Formula & Space group & Case & Method & Remark & Result & experiment \\
\hline
CuAuTi2Si4 & P-4m2, no. 115 & - & DFT (PBE) & - & density of states within about 0.2 eV of the Fermi level 0.463 states/eV per atom & - \\
In5N2Sb3 & I-4m2 & - & DFT (PBE) & - & density of states within about 0.2 eV of the Fermi level 0.389 states/eV per atom & - \\
delta1-molybdenum mononitride & - & -2% uniaxial strain along [1-100] & r2SCAN meta-GGA & - & density of states within about 0.2 eV of the Fermi level 0.532 states/eV per atom; mean Fermi velocity 6.491 10⁵ m/s; energy relative to the unstrained cell 7.085 meV/atom; uniaxial stress, positive in tension -11.16 GPa & - \\
Ru2NiCu & Cm & on the lattice of Co2NiCu & DFT (PBEsol) & - & density of states within about 0.2 eV of the Fermi level 0.930 states/eV per atom; mean Fermi velocity 2.952 10⁵ m/s & - \\
InBP2 & R3m, no. 160 & +3% biaxial strain in the (10-10) plane, other dimensions held & DFT-LDA & - & density of states within about 0.2 eV of the Fermi level 0.070 states/eV per atom & - \\
Ni3Pt & C2/m, no. 12 & +0.5% uniaxial strain along [001] & DFT (PBE) & - & density of states within about 0.2 eV of the Fermi level 1.574 states/eV per atom; spin polarisation near the Fermi level -72.88 %; largest spin moment on one atom 0.741 μB; energy relative to the unstrained cell 0.230 meV/atom; uniaxial stress, positive in tension 1.195 GPa & - \\
YMn2Ge2C & P4/mmm & - & DFT (PBEsol) & - & density of states within about 0.2 eV of the Fermi level 0.676 states/eV per atom; spin polarisation near the Fermi level -24.86 %; largest spin moment on one atom 0.553 μB & - \\
PdBr2 & R-3m & - & DFT-LDA & - & density of states within about 0.2 eV of the Fermi level 1.354 states/eV per atom; mean Fermi velocity 2.814 10⁵ m/s & - \\
VAsCl & - & 2D slab & DFT (PBE) & doubtful & density of states within about 0.2 eV of the Fermi level 0.483 states/eV per atom; spin polarisation near the Fermi level -47.29 % & - \\
SnBi2PbO6 & P4/mmm, no. 123 & at 1.5 GPa & r2SCAN+rVV10 & - & density of states within about 0.2 eV of the Fermi level 0.140 states/eV per atom & - \\
SnSSe & R3m & on the lattice of MoSSe & optB88-vdW & - & density of states within about 0.2 eV of the Fermi level 0.674 states/eV per atom; mean Fermi velocity 6.191 10⁵ m/s & - \\
scandium(I) chloride & R-3m, no. 166 & on the lattice of YCl & r2SCAN+D3(BJ) & - & density of states within about 0.2 eV of the Fermi level 1.325 states/eV per atom; mean Fermi velocity 1.349 10⁵ m/s & - \\
TaNbS2Se2 & P3m1, no. 156 & +3% biaxial strain in the (0001) plane & LDA (VWN) & - & density of states within about 0.2 eV of the Fermi level 0.872 states/eV per atom & - \\
rutile niobium(IV) oxide & P42/mnm, no. 136 & - & revTPSS & - & density of states within about 0.2 eV of the Fermi level 0.513 states/eV per atom & - \\
VLaO2S & P4/mmm, no. 123 & - & DFT (PBE) & - & density of states within about 0.2 eV of the Fermi level 0.558 states/eV per atom; spin polarisation near the Fermi level 54.63 % & - \\
NbTaN & Cm, no. 8 & -0.8% biaxial strain in the (001) plane & LAK & - & density of states within about 0.2 eV of the Fermi level 0.333 states/eV per atom & - \\
Mo3Hf2N5 & I4/mmm, no. 139 & - & DFT-LDA & doubtful & density of states within about 0.2 eV of the Fermi level 0.470 states/eV per atom & - \\
chromium orthovanadate & Cmmm, no. 65 & - & r2SCAN meta-GGA & - & density of states within about 0.2 eV of the Fermi level 0.333 states/eV per atom; spin polarisation near the Fermi level 100 %; largest spin moment on one atom 2.500 μB & CrVO4 (Cmcm): ordered moment = 2.1 μB (powder, for Cr, 4.2 K, low-resolution neutron diffraction) \\
VZrS4 & P-6m2, no. 187 & - & vdW-DF & doubtful & density of states within about 0.2 eV of the Fermi level 0.139 states/eV per atom; spin polarisation near the Fermi level 60.64 % & - \\
B2 TiCu & Pm-3m & started as P4/mmm & AM05 & doubtful: the cells may be in different spin or electronic states, so their differences needn't come from the stated change & density of states within about 0.2 eV of the Fermi level 1.088 states/eV per atom; mean Fermi velocity 2.560 10⁵ m/s & - \\
L10 NiFe & P4/mmm & +1% uniaxial strain along [100] & TPSS & - & density of states within about 0.2 eV of the Fermi level 0.609 states/eV per atom; mean Fermi velocity 4.880 10⁵ m/s; spin polarisation near the Fermi level -39.96 %; largest spin moment on one atom 2.597 μB & unstrained Fe0.5Ni0.5 (alloy, Fm-3m): ordered moment = 2.54 μB (single crystal, for Fe, 300 K, disordered, neutron scattering) \\
Sn2CGe & Pmm2, no. 25 & - & DFT (PBE) & - & density of states within about 0.2 eV of the Fermi level 0.452 states/eV per atom; mean Fermi velocity 6.082 10⁵ m/s & - \\
NaCl-type hafnium monocarbide & - & -0.5% biaxial strain in the (001) plane & DFT (PBE) & - & density of states within about 0.2 eV of the Fermi level 0.137 states/eV per atom; energy relative to the unstrained cell 1.111 meV/atom; mean in-plane stress, positive in tension -2.917 GPa & - \\
FeCo & Pm-3m, no. 221 & +2% uniaxial strain along [111] & DFT-LDA & - & density of states within about 0.2 eV of the Fermi level 0.838 states/eV per atom; spin polarisation near the Fermi level -67.82 %; largest spin moment on one atom 2.578 μB; energy relative to the unstrained cell 4.418 meV/atom; uniaxial stress, positive in tension 7.112 GPa & unstrained FeCo (Pm-3m): ordered moment = 2.9 μB (for Fe) \\